{"formula": "silver gallium telluride", "sg": "I4̄2d, No. 122", "case": "at 0.5 GPa", "xc": "MACE-MPA-0+D3(BJ) (machine-learned potential)", "V/N [A^3/atom]": 30, "expt.": "AgGaTe2 (I-42d) at ambient pressure: volume = 29.51 Å³/atom (diffraction)"}
{"formula": "MnFe₆Co", "sg": "P4/mmm, No. 123", "case": "-1.5% uniaxial strain along [001]", "xc": "DFT (PBEsol)", "V/N [A^3/atom]": 11}
{"formula": "TiPo", "sg": "P63/mmc", "xc": "BEEF-vdW", "near-Fermi-level density of states (DOS, window half-width ≈ 0.2 eV) [states/eV per atom]": 0.843, "⟨vF⟩ [10⁵ m/s]": 1.884}
{"formula": "Ge₂C", "sg": "C222₁, No. 20", "xc": "GFN1-xTB (tight binding)", "V/N [A^3/atom]": 15}
{"formula": "GeCl₃", "sg": "R3̄, No. 148", "xc": "evGW0@r²SCAN", "theoretical band gap Eg [eV]": 7.1}
{"formula": "As₄Te₃", "sg": "R3̄m, No. 166", "case": "+0.8% biaxial strain in the (0001) plane", "xc": "DFT (LDA)", "near-Fermi-level density of states (DOS, window half-width ≈ 0.2 eV) [states/eV per atom]": 0.065}
{"formula": "ordered Hf₀.₅Ti₁.₅Pb", "sg": "P3̄m1, No. 164", "case": "on the lattice of HfTi3Sn2", "xc": "DFT (r2SCAN)", "avg. NN distance rNN [Å]": 2.795, "mean Pb-site bond distance (CN = 11) [Å]": 2.984}
{"formula": "NbMnGa", "sg": "P6₃/mmc, No. 194", "xc": "hybrid DFT (HSE06)", "total magnetic moment per atom [Bohr magnetons per atom]": 0.9}